Calculated properties

cubic lanthanum titanium trioxide [#221] (+1.2% biaxial strain in the (001) plane) was studied in PBEsol, where its average volume per atom equals 12.1 Å3/atom. In experiments on unstrained LaTiO3 (Pm-3m), the volume is 12.05 Å³/atom (diffraction).

monoclinic SnMgO2 [#6] (on the lattice of MgZnO2) was studied in PBE, where its average nearest-neighbour interatomic distance equals 1.954 Å and its avg. NN distance at the Sn site (4 neighbors) equals 2.256 Å.